{"compound": "SnHfO3", "space_group": "R-3, #148", "method": "r2SCAN", "remark": "doubtful: it includes the strain energy of another functional's geometry", "ΔHf [eV atom⁻¹]": -2.8}
{"compound": "VCo2NiSi2", "space_group": "P21/m, #11", "method": "PBE", "remark": "doubtful: it includes the strain energy of another functional's geometry", "ΔHf [eV atom⁻¹]": -0.5}
{"compound": "AuTlSe2", "space_group": "I-4m2, #119", "method": "PET-OMAD-S (machine-learned potential)", "ΔHf [eV atom⁻¹]": 0.0}
{"compound": "Pd2GeSi", "space_group": "Pmc21, #26", "method": "PBEsol", "ΔHf [eV atom⁻¹]": -0.6}
{"compound": "Pt2GaSb", "space_group": "Pmn21, #31", "method": "PBEsol", "ΔHf [eV atom⁻¹]": -0.5}
{"compound": "Zn2SeTe", "space_group": "Pmn21, #31", "method": "MACE-MPA-0 (machine-learned potential)", "ΔHf [eV atom⁻¹]": -0.6}
{"compound": "hafnium titanate", "space_group": "P2/c, #13", "method": "AM05", "ΔHf [eV atom⁻¹]": -3.3, "observed": "HfTiO4 (orthorhombic alpha-PbO2 type, disordered, Pbcn): formation enthalpy -2034 kJ/mol (powder, 298 K, oxide-melt solution calorimetry with tabulated oxide enthalpies)"}
{"compound": "Ce2ZrO6", "space_group": "P-3m1, #164", "method": "PBE", "ΔHf [eV atom⁻¹]": -3.4}